Calculated properties

| Compound | Space group | Case | Method | Remark | Result | experiment |
|---|---|---|---|---|---|---|
| MgZn3S2Te2 | Pm | neutral missing zinc atom (site 2 of 3), relative to the pure elements, supercell of 32 atoms | PET-MAD-S 1.6 (machine-learned potential) | - | defect formation energy 2.50 eV | - |
| Ca2MgCu4 | I4/mcm | cadmium-for-magnesium substitution, on 1 of 4 sublattice sites | DFT-LDA | doubtful: it includes the strain energy of another functional's geometry | substitution energy 0.08 eV | - |
| RuRh2Co (11-20) | R-3m | 4.0 Å thick film | DFT (PBEsol) | - | mean distance to the nearest neighbour 2.441 Å; distance between the film's outermost nuclei 2.474 Å; shortest distance between two atoms 2.215 Å | - |
| Ti3SiGe2 | P6_3/mmc | neutral missing titanium atom (next to 6 Ge), relative to the pure elements, supercell of 36 atoms | r2SCAN meta-GGA | - | defect formation energy 3.49 eV | - |
| Pd5Sn | - | (110)-oriented film, parent-cubic {111} orientation, with a thickness of about 9 Å | r2SCAN meta-GGA | - | density of states within about 0.2 eV of the Fermi level 0.686 states/eV per atom | - |
| Y3RhSi3 | P-1 | neutral Y vacancy (16-fold site), 28-atom cell, from the pure elements | BEEF-vdW | doubtful: it includes the strain energy of another functional's geometry | defect formation energy 3.67 eV | - |
| Ti2AlC | R3m | - | MGGAC | - | density of states within about 0.4 eV of the Fermi level 0.381 states/eV per atom | - |
| Rb2KPdF6 | I4/m | neutral potassium on the rubidium site, cell size N_atoms = 30 | r2SCAN meta-GGA | - | mean outward shift of the defect site's first shell of neighbours -0.040 Å; largest shift of a host atom 0.083 Å | - |
| Sr2Zr2Sb2OF2 (100) | I4/mmm | 4.3 Å thick film | HSE06 hybrid DFT | - | computed smallest direct gap 0.363 eV | - |
| BaSr2Pd | Cmcm | - | DFT (PBEsol) | - | volume 38.9 Å³/atom | - |
| TaNbCo2 (010) | P2_1/m | 7.8 Å thick film | r2SCAN meta-GGA | - | surface energy 2.76 J/m2 | - |
| Al3BN2P2 | P-4m2 | neutral missing nitrogen atom, cell size N_atoms = 64 | TM | doubtful: the result may have an error that comes from the set-up or the analysis | largest spin moment on one atom 0.079 μB | - |
| GdCoSi3 | I4mm | aluminum-for-silicon substitution (5-fold site), on 1 of 15 sublattice sites | r2SCAN meta-GGA | - | density of states within about 0.4 eV of the Fermi level 0.311 states/eV per atom; spin polarisation near the Fermi level 0.03 %; net spin moment of the cell 34.77 μB; largest spin moment on one atom 7.056 μB | - |
| thortveitite-type In2Ge2O7 | C2/m | Nb substituting for In, 1 in 6 | HISS | doubtful: the moment doesn't fit the electron count, so bands are partly filled on this k-mesh | computed widest gap near the Fermi level 3.889 eV; computed gap between filled and empty levels 0.000 eV; net spin moment of the cell 0.750 μB; largest spin moment on one atom 0.544 μB | undoped In2Ge2O7 (C2/m): band gap = 4.43 eV |
| Cu2GeSe3 (copper germanium selenide) | P31m | neutral missing copper atom (site 2 of 2), cell size N_atoms = 36 | r2SCAN+SOC | - | density of states within about 0.4 eV of the Fermi level 0.405 states/eV per atom | - |
| zircon scandium vanadate | - | palladium-for-vanadium substitution, on 1 of 8 sublattice sites | vdW-DF | - | computed widest gap near the Fermi level 0.984 eV; computed gap between filled and empty levels 0.368 eV | undoped ScVO4 (I41/amd): optical gap = 3.49 eV (77 K, lowest band of the luminescence excitation spectrum) |